Calculations on BeZnSi2Bi4 (space group I-4) with PET-MAD-S 1.6 (machine-learned potential) yield a formation energy of 0.2 eV per atom. With rev-vdW-DF2, we obtain for BN (space group P-6m2) (at 3 GPa) (remark: doubtful) a lattice thermal conductivity along the c axis at 300 K of 13.09 W/(m K). Measurements on BN (P63/mmc) at ambient pressure find a thermal conductivity of 4.8 W/(m K) (along c, 295 K, time-domain thermoreflectance). Calculations on HfS3 (space group P21/m) with PBEsol on HSE06 bands + spin-orbit coupling yield an electron mobility at 300 K (mean over directions) of 59.42 cm²/(V s), an electron mobility at 300 K (along the stress) of 120.0 cm²/(V s), an electron mobility at 300 K (across the stress, on average) of 29.14 cm²/(V s), a hole mobility at 300 K (mean over directions) of 25.50 cm²/(V s), a hole mobility at 300 K (along the stress) of 49.89 cm²/(V s) and a hole mobility at 300 K (across the stress, on average) of 13.29 cm²/(V s). With HSE06, we obtain for NiAs-type TiS (-2.4% biaxial strain in the (10-10) plane) a volume of 14 Å³ per atom. Experiment gives unstrained TiS (P63/mmc) a volume of 15.18 Å³/atom (diffraction). Calculations on Nb<sub>2</sub>NiAl<sub>3</sub> (space group R-3m) with r2SCAN yield a volume of 15 Å³ per atom. Calculations on ZrTaGa (space group P4/nmm) with LDA yield a density of states within about 0.2 eV of the Fermi level of 0.784 states/eV per atom. Calculations on Cd<sub>2</sub>CuZnO<sub>4</sub> (space group P-42m) with r2SCAN (remark: doubtful: it relaxed to a cell whose proportions differ from the given one's by over 8%) yield a bulk modulus of 93 GPa. Calculations on MnCd3O4 (space group Pmmm) with PBEsol yield a volume of 12 Å³ per atom. Calculations on TaTiGeSi3 (space group C2) with r2SCAN yield a density of states within about 0.2 eV of the Fermi level of 0.246 states/eV per atom, a Drude plasma energy (mean over directions) of 4.308 eV and a resistivity times mean free path, ρλ (mean over directions) of 21.17 10⁻¹⁶ Ω m². Calculations on Al<sub>2</sub>TeSeAt<sub>2</sub> (space group P-1) with HISS yield a computed band gap of 2.3 eV. Calculations on Ti2ZrMoC4 (space group Pmmm) with BEEF-vdW yield a volume of 11 Å³ per atom. Calculations on HfNi<sub>4</sub>Cu (space group F-43m) with MACE-MPA-0 (machine-learned potential) yield a volume of 13 Å³ per atom. With r²SCAN+D3(BJ), we obtain for Mo<sub>3</sub>SSe<sub>4</sub>Te (space group Cm) (remark: doubtful) an electron effective mass of 0.66 electron masses. With r²SCAN+rVV10, we obtain for NaRb<sub>2</sub>TlF<sub>6</sub> (space group R-3) a formation energy of -2.7 eV per atom. With r2SCAN, we obtain for Cs<sub>2</sub>Li<sub>4</sub>Br<sub>5</sub>Cl (space group I-42m) (+1.2% shear strain between [100] and [001]) (remark: without LO-TO splitting) a highest zone-center phonon of 375 cm⁻¹. With HSE03, we obtain for La<sub>6</sub>MnZnN<sub>2</sub> (space group I4/mmm) a computed band gap of 0.0 eV.